vdW-DF2 gives an ultrathin sheet of Pt₂SSe₃ (space group Pm) (1 layer) (remark: doubtful) an electron affinity of 4.9 eV.
HSE06 predicts that LaAuZn₂ (space group Cmcm) has a DOS near EF (about ±0.2 eV) of 0.505 states/eV per atom.
Stillinger-Weber (force field) gives Cd₂Hg₂ZnTe₅ (space group I-4m2) (remark: without LO-TO splitting) a top zone-centre optical mode of 257 1/cm.
HISS gives Ca2MgWN4 (space group Pmn21) a calculated Eg (direct) of 4.393 eV and a mh* (harmonic average over directions) of 2.358 m_e.
revTPSS gives a (001) slab of CaGeO₃ (space group C2/c) (10.7 Å film) an electron affinity of 2.5 eV.
LDA predicts that SrCd₂ (space group Imma) has a DOS near EF (about ±0.2 eV) of 0.700 states/eV per atom.
HSE06 predicts that a (11-20) slab of CsYCdBr₆ (space group P312) (3.6 Å film) has a calculated VBM–CBM gap of 4.8 eV.
HSE06 predicts that In substituting for Mo in wolframite-type MgMoO4 (space group P2/c) (1 in 4) has a calculated largest gap near EF of 1.975 eV, a calculated E_gap (HOMO-LUMO) of 1.975 eV, a total magnetization of the cell of 3 μB and a largest on-site spin moment of 0.834 μB. As measured, MgMoO4 (C2/m) has an optical gap of 4.97 eV (the energy at which the edge's Urbach tails converge, from 100 to 500 K, by optical absorption, on a single crystal).
HSE06 predicts that In₃NP₂ (space group Imm2) has a calculated largest gap near EF of 0.296 eV and a calculated E_gap (HOMO-LUMO) of 0.296 eV.
vdW-DF2 gives an Ag atom occupying a Zn lattice site in wurtzstannite Cu₂ZnSnS₄ (1 in 4) (remark: doubtful: it includes the strain energy of another functional's geometry) a substitutional energy of 1.4 eV.
optB86b-vdW gives Ta₅Si₃ (space group Fmmm) a DOS near EF (about ±0.4 eV) of 0.373 states/eV per atom.
PBEsol gives Zr₂TaWSi₂ (space group Pmn2₁) a DOS near EF (about ±0.4 eV) of 0.309 states/eV per atom.